Simulation summary

crystal	symmetry	case	measured	theory	remark	refractive index	birefringence
α-LiZnPO₄	-	-	-	PBE0	of the electrons alone, at long wavelengths	1.57	0.00910
spinel CdCr₂S₄	-	using the r²SCAN-relaxed structure	refractive index = 3.57 (spinel, at 633 nm, 298 K, ellipsometry)	HSE	on the structure from r²SCAN, of the electrons alone, at long wavelengths	2.70	0.000
alpha-SnSe	Pnma	-	refractive index = 3.8 (at 589 nm)	PBE+D3	of the electrons alone, at long wavelengths	4.76	0.646
Sr(NO₃)₂	Pa-3	-	refractive index = 1.567 (at 589.3 nm, 293 K)	revPBE+D3	of the electrons alone, at long wavelengths	1.58	0.000
Dy3Ga5O12	Ia-3d	-	-	revPBE+D3	of the electrons alone, at long wavelengths	2.04	0.000
Sr₃Ga₃TaSi₂O₁₄	P321	-	-	GGA-PBE	of the electrons alone, at long wavelengths	1.85	0.0684
BaNd₂Ti₃O₁₀	P2₁/m	-	-	RPBE	of the electrons alone, at long wavelengths	2.30	0.129
green phase BaY₂CuO₅	-	-	-	revPBE	of the electrons alone, at long wavelengths	2.46	0.442
fluorite-type PbF₂	-	using the r²SCAN-relaxed structure	refractive index = 1.7599 (β, at 643.847 nm, 291.65 K)	r²SCAN with independent particles and HSE06's gap, at 589 nm	-	1.84	0.000
rock-salt RbI	Fm-3m	-	refractive index = 1.647 (single crystal, at 589 nm, 298 K)	GGA-PBEsol	of the electrons alone, at long wavelengths	1.69	0.000
bismuthinite (Bi₂S₃)	-	using the r2SCAN-rVV10 relaxed structure	-	r²SCAN+rVV10 with independent particles and HSE06's gap	at long wavelengths	3.43	0.284
rock-salt SrO	Fm-3m	-	refractive index = 1.87 (at 589.3 nm, 293 K)	BLYP	of the electrons alone, at long wavelengths	1.91	0.000
RbTiO(AsO4)	Pna21	-	refractive index = 1.8379 (at 633 nm, middle principal value), size of the birefringence = 0.0782 (at 1064 nm)	r²SCAN	of the electrons alone, at long wavelengths	1.89	0.107
zinc-blende AlAs	-	using the r²SCAN-relaxed structure	refractive index = 3.11 (at 633 nm)	GGA-PBEsol	on the structure from r²SCAN, of the electrons alone, at long wavelengths	3.09	0.000
eulytite-type Bi₄Ge₃O₁₂	-	-	refractive index = 2.15 (mean index)	B3LYP	of the electrons alone, at long wavelengths	1.96	0.000
bromargyrite (AgBr)	-	-	refractive index = 2.2 (at 10000 nm)	B3LYP	of the electrons alone, at long wavelengths	2.15	0.000